- Ag2PdO2 [Immm]: PBEsol a-axis lattice constant 2.984 Å, lattice parameter b 4.505 Å, c-axis length 9.911 Å, theoretical density 8.829 g/cm3, average nearest-neighbor distance 2.128 Å; vs measured: a = 3.008, b = 4.555, c = 9.898 Å (diffraction, on the paper's own axes)
- GeSi2N4 [Pm], -3.6% biaxial strain in the (100) plane: GFN1-xTB (tight binding) average electron effective mass 1.10 m0
- ordered WS0.5Se1.5 [P-6m2]: GFN1-xTB (tight binding) (remark: without LO-TO splitting) ω_max(Γ) 415 cm^-1
- InC [Fm-3m]: PBEsol bulk modulus B0 142 GPa
- Nb2O5 [Pbam], +1% uniaxial strain along [010]: r²SCAN (remark: without LO-TO splitting) ω_max(Γ) 984 cm^-1; vs measured: unstrained Nb2O5 (H, P2/m): highest zone-centre phonon 995 cm⁻¹ (298 K)
- TiSi2 [Fm-3m]: PBE (remark: without LO-TO splitting) ω_max(Γ) 294 cm^-1
- ordered Mg0.25Zn0.75O [Amm2], -3.6% biaxial strain in the (010) plane, other dimensions held: SCAN theoretical band gap 1.74 eV; vs measured: Mg0.25Zn0.75O (alloy, wurtzite, P63mc): band gap 3.8 eV (film, 300 K, optical absorption)
- NbZrCN [P4/mmm], -0.5% uniaxial strain along [100]: LDA cell volume per atom 11.2 A^3/atom
- Co3P2O9 [I4cm]: r²SCAN maximum atom-resolved spin moment 2.830 μB
- Na2NiCl4 [I41/amd]: PET-OMat-S (machine-learned potential) cell volume per atom 23.9 A^3/atom
- Ga3TeS2, two-dimensional crystal, +0.75% uniaxial strain in its plane, at right angles to a shortest lattice vector: HSE06@PBE ionisation energy 6.06 eV
- γ-TiCu [P4/nmm]: MACE-MPA-0 (machine-learned potential) ΔE relative to the CuPt-type structure -225.8 meV per atom
- Rb2MnF6 [Fm-3m], +1.6% biaxial strain in the (111) plane: AM05 maximum atom-resolved spin moment 2.629 μB, E_strain 0.671 meV per atom, mean biaxial stress (tension positive) 0.420 GPa
- inverse spinel MgGa2O4 [Imma], -2.4% uniaxial strain along [010]: PBE+D3(BJ) (remark: doubtful) orientationally averaged effective hole mass (harmonic average) 1.615 m0
- W2CAl [R-3m]: r²SCAN density of states within about 0.2 eV of the Fermi energy 0.615 states/eV per atom, average band velocity magnitude at EF 3.798 10⁵ m/s
- HfCrFe2 [P4/mmm], -3.6% uniaxial strain along [001]: PBEsol softest optical mode frequency at q = 0 (negative if unstable) 110.2 cm^-1
- Hf2VCN2 [P3m1], on the lattice of Ti2VCN2: PBE average nearest-neighbor distance 2.087 Å, mean Hf-site bond distance (CN = 6) 2.152 Å
- ordered Ge0.5Si2.5N4 [I-4]: HSE06@PBE theoretical band gap 5.17 eV
- YSc2N3 [Cmcm]: PBE a-axis lattice constant 11.49 Å, lattice parameter b 6.596 Å, c-axis length 4.678 Å, theoretical density 4.138 g/cm3, average nearest-neighbor distance 2.164 Å, minimum first-shell distance around N 2.124 Å
- Pb2CGe [Cm], -1% biaxial strain in the (100) plane: PET-MAD-S 1.6 (machine-learned potential) E_strain 1.240 meV per atom, mean biaxial stress (tension positive) -0.818 GPa
- 2H-SiC [P63mc], started as wurtzite: vdW-DF-cx (remark: doubtful: it includes the strain energy of another functional's geometry) E_form -0.28 eV atom⁻¹; vs measured: SiC (β, cubic, F-43m): formation enthalpy -65.3 kJ/mol (298 K)
- TiO2 [P6222]: PBEsol theoretical minimum direct energy gap 3.546 eV; vs measured: TiO2 (anatase, I41/amd): smallest direct gap 3.5 eV
- Al2InGa3As6 [P31m]: GFN1-xTB (tight binding) cell volume per atom 23.3 A^3/atom
- HfRu3Nb2N6 [P3m1]: PBE density of states within about 0.4 eV of the Fermi energy 0.447 states/eV per atom